Compound, Symmetry, Functional, Shear modulus [GPa], Young's modulus [GPa], Poisson ratio, Density [g/cm³], Hydrostatic bulk modulus [GPa], Universal anisotropy index, experimental value
pyrochlore Tc2Sm2O7, -, r²SCAN, 97.8, 253, 0.29, 7.28, 201, 0.05, -
K3B3O4(OH)4·2H2O, Cmc21, r²SCAN, 15.2, 40.2, 0.32, 2.21, 36.8, 0.57, "K3B3O6(H2O)4 (phase not stated): density = 2.25 g/cm³ (single crystal, 298 K, directly measured density)"
Sr2Ca3LaTe6 (strontium calcium lanthanum telluride), C2/m, r²SCAN+rVV10, 26.0, 64.8, 0.25, 4.93, 42.7, 1.2, -
Nb2V5Mo5, C2/m, r²SCAN, 62.5, 171, 0.37, 8.49, 212, 1.1, -
Ti3V2Mn3 intermetallic, Immm, r²SCAN, 71.0, 173, 0.22, 6.25, 101, 0.36, -
Hf4RuCu, P4/mmm, r²SCAN, 67.7, 175, 0.29, 13.1, 140, 0.15, -
Hf4FeP (hafnium iron phosphide), P4/mcc, r²SCAN, 56.8, 150, 0.32, 12.3, 137, 0.10, -
C28H22Cd3O20P4, P-1, r²SCAN+rVV10, 11.7, 30.2, 0.29, 2.37, 12.0, 14, -
Zr6FeRu5 intermetallic, Immm, r²SCAN, 80.0, 209, 0.31, 8.94, 182, 0.44, -
HfRh5Al4 intermetallic, P4/mmm, r²SCAN, 108, 277, 0.28, 9.51, 210, 0.08, -
Ag2PdP2O7, C2/c, r²SCAN, 11.5, 32.6, 0.42, 4.95, 52.1, 10, -
YScPd4Ga2 intermetallic, P-6m2, r²SCAN, 36.7, 100, 0.36, 8.16, 123, 0.11, -
Ruddlesden-Popper Ba2SnO4, I4/mmm, r²SCAN, 55.9, 143, 0.28, 6.60, 110, 0.23, "Ba2SnO4 (I4/mmm): density = 6.4 g/cm³ (nanostructure, experimental, nanocrystalline powder, hydrostatic in toluene)"
SnSe (tin selenide), P21/m, r²SCAN+rVV10, 18.1, 45.3, 0.25, 6.13, 28.9, 2.8, "SnSe (Pnma): Young's modulus = 26.4 GPa (ultrasonic pulse echo), Poisson's ratio = 0.37 (ultrasonic pulse echo); SnSe (alpha-SnSe, GeS type, orthorhombic Pnma): bulk modulus = 31.1 GPa (synchrotron powder XRD in DAC); SnSe (orthorhombic distorted rock salt, Pnma): density = 6.18 g/cm³ (300 K); SnSe (α, Pnma): shear modulus = 16 GPa"
Cu6AgIn intermetallic, P-6m2, r²SCAN, 37.0, 102, 0.37, 9.37, 132, 0.51, -
Sr3AlN3, P21/c, r²SCAN, 40.8, 106, 0.30, 4.63, 85.4, 0.53, -
Mg8Zn2Sn intermetallic, C2/m, r²SCAN, 18.6, 49.0, 0.32, 3.20, 43.0, 1.3, -
BaLa2CoO5 (barium lanthanum cobalt oxide), Immm, r²SCAN+U, 49.9, 132, 0.32, 6.55, 120, 0.94, -
MgRuCuGa, Pmmm, r²SCAN, 75.9, 194, 0.27, 7.78, 142, 0.73, -
Mg4IrIn3, P4/mmm, r²SCAN, 22.5, 59.8, 0.33, 6.40, 56.5, 1.4, -
Hf2GaC (hafnium gallium carbide), R-3m, r²SCAN, 101, 246, 0.22, 11.3, 146, 0.60, -
Nb3Mo5, Imm2, r²SCAN, 99.1, 261, 0.32, 9.59, 235, 0.46, -
MoCrCo2 intermetallic, P4/mmm, r²SCAN, 103, 257, 0.25, 9.00, 166, 1.2, -
Y3BiRu4O14 (yttrium bismuth ruthenium oxide), R-3m, r²SCAN, 91.7, 239, 0.30, 6.91, 201, 0.01, -